Na5Fe2O8 (Cmm2)
functional: r2SCAN+U
calculated least direct gap: 1.03 eV

MnTiF$_{6}$ (#148)
functional: r2SCAN
magnetic moment: 0.00 μB/atom

cattierite (CoS$_{2}$)
functional: PBE
volume: 13.9 Å³/atom
experiment: volume 14.16 Å³/atom (295 K, diffraction)

MnFe$_{2}$O$_{4}$ (#63)
functional: r2SCAN+U+rVV10
volume: 10.0 Å³/atom
experiment: MnFe2O4 (Fd-3m): volume 10.96 Å³/atom (diffraction)

CrTiO$_{3}$F (#9)
functional: PBE
volume: 10.8 Å³/atom

Y4BiO4Br (Cmme)
functional: r2SCAN
formation energy: -3.13 eV/atom

SrSiO$_{3}$ (#19)
functional: PBE
magnetic moment: 0.00 μB/atom

ZrMnSn (#189)
functional: r2SCAN
density: 7.26 g/cm³
energy above competing phases: -23 meV/atom
cohesive energy: 4.49 eV/atom
states at Fermi level: 0.28 per eV per atom

BeBrF (#62)
functional: r2SCAN+rVV10
volume: 18.6 Å³/atom

BiTeF (P63mc)
functional: HSE06
calculated band gap: 1.64 eV

Rb$_{2}$Mn$_{2}$O$_{3}$(SeO$_{3}$)$_{2}$ (#160)
functional: r2SCAN+U
volume: 14.7 Å³/atom

VMo$_{3}$ (#225), (110)-oriented surface
functional: r2SCAN
work function: 4.59 eV

Ba$_{5}$Bi$_{3}$ (#193)
functional: r2SCAN
formation energy: -1.15 eV/atom

HfNiPdZn (P4/nmm)
functional: r2SCAN
density: 11.50 g/cm³
cohesive energy: 4.69 eV/atom
states at Fermi level: 0.602 per eV per atom

quaternary Heusler MnCoNiSn
functional: PBE
calculated band gap: 0.00 eV

NbV$_{6}$Ge$_{6}$ (#191)
functional: r2SCAN
formation energy: -0.38 eV/atom